## Cs3KF4 in No. 221
PBE results
θD from the mean sound velocity: 180.3 K

## GaAlSb2 in No. 115
PBEsol results
electron band mass: 0.04 mₑ

## Li in No. 229, (001) plane strained biaxially by +1.6%, remaining dimensions unchanged
r²SCAN results
density of states within about 0.2 eV of the Fermi energy: 0.440 states/eV per atom
average vF: 9.328 10⁵ m/s
unscreened plasma energy averaged over polarisation directions: 6.891 eV
ħω_p,ab: 6.885 eV
unscreened plasma frequency along c: 6.902 eV
ρ × λ (directional average): 9.864 10⁻¹⁶ Ω m²
experiment: unstrained Li (Im-3m): plasma energy 6.4 eV (Drude fit to optical data)

## γ-TiAl in No. 123
r²SCAN results
frequency of the lowest Γ-point optical mode (negative values denote imaginary frequencies): 278.3 1/cm
e-ph resistivity at 300 K (I ∥ ab): 14.51 μΩ·cm
phonon-limited electrical resistivity ρc at 300 K: 26.51 μΩ·cm
electron-phonon coupling constant λ: 0.384
electronic MFP λe (T = 300 K): 6.111 nm
experiment: TiAl (phase not stated): resistivity 48.5 μΩ cm (fused sample)

## Ba-I, uniaxially strained by +2.4% along [111], zero transverse strain
r²SCAN results
e-ph resistivity at 300 K (I ∥ ab): 26.21 μΩ·cm
phonon-limited electrical resistivity ρc at 300 K: 23.64 μΩ·cm
electron-phonon coupling constant λ: 0.212
electronic MFP λe (T = 300 K): 14.52 nm
experiment: unstrained Ba (Im-3m): resistivity 36 μΩ cm (293 K, electrical conductivity); unstrained Ba (bcc, Im-3m): resistivity 34 μΩ cm (300 K)

## WRe in No. 221
PW91 results
V/N: 15.7 Å³ per atom

## IrCu in No. 187
PBEsol results
remark: without LO-TO splitting
highest optical phonon frequency at Γ: 250 1/cm

## SnSi7 in P-43m
HSEsol results
theoretical band gap: 0.67 eV

## RbBiS2 in No. 166
PBEsol results
bulk elastic modulus: 42 GPa

## ScAlN2 in No. 166, -0.8% equibiaxial strain in (0001)
HSE06 results
theoretical Eg (direct): 3.910 eV

## B2 PdCu
r²SCAN results
remark: doubtful
density of states within about 0.2 eV of the Fermi energy: 0.587 states/eV per atom

## Ga2AlSbAs2 in I-4m2
PBEsol results
elastic constant C33: 95.00 GPa
elastic constant C44: 46.15 GPa
isotropic Poisson ratio (VRH): 0.256
empirical-model Hv: 5.564 GPa
polycrystalline P-wave velocity: 4.782 km s⁻¹
polycrystalline transverse sound velocity: 2.738 km s⁻¹